DFT results

## Sn$_{4}$Si$_{4}$C$_{5}$Ge$_{3}$ (P3m1)
rev-vdW-DF2 results
lattice parameter along the a axis: 3.447 Å
cell length c: 26.91 Å
density: 5.189 g/cm3
average nearest-neighbor distance ⟨d$_{NN}$⟩: 2.104 Å
d$_{min}$(C–first shell): 1.842 Å
longest C–X distance (X = first-shell neighbor): 2.171 Å

## SnPbBa$_{2}$O$_{6}$ (P4/mmm), (001) plane strained biaxially by +3%, remaining dimensions unchanged
PBE results
average nearest-neighbor distance ⟨d$_{NN}$⟩: 2.323 Å
d$_{min}$(Sn–first shell): 2.053 Å
longest Sn–X distance (X = first-shell neighbor): 2.201 Å

## Zn2SnGeO6 (R3), +2.25% biaxial strain in the (0001) plane
r2SCAN results
lattice parameter along the a axis: 5.274 Å
cell length c: 13.66 Å
density: 6.332 g/cm3
average nearest-neighbor distance ⟨d$_{NN}$⟩: 1.966 Å
d$_{min}$(Sn–first shell): 2.062 Å
longest Sn–X distance (X = first-shell neighbor): 2.119 Å

## B2 TiRu
revPBE results
cell volume per atom: 15 Å³ per atom
experimental value: volume = 14.42 Å³/atom (diffraction)

## SnTiSr$_{2}$O$_{6}$ (P4/mmm)
MACE-MPA-0 (machine-learned potential) results
formation energy: -2.8 eV/atom

## Hf$_{2}$LaNaO$_{6}$ (P4/mmm)
PBEsol+U results
remark: doubtful
hole conductivity effective mass (directional harmonic mean): 1.628 m_0

## PdSeS (P2$_{1}$/c)
rev-vdW-DF2 results
cell volume per atom: 20 Å³ per atom

## HgZnSeTe (R3m), -3% biaxial strain in the (10-10) plane
Stillinger-Weber (force field) results
strain-induced change in total energy: 13.60 meV atom⁻¹
mean in-plane normal stress in the tension-positive convention: -2.715 GPa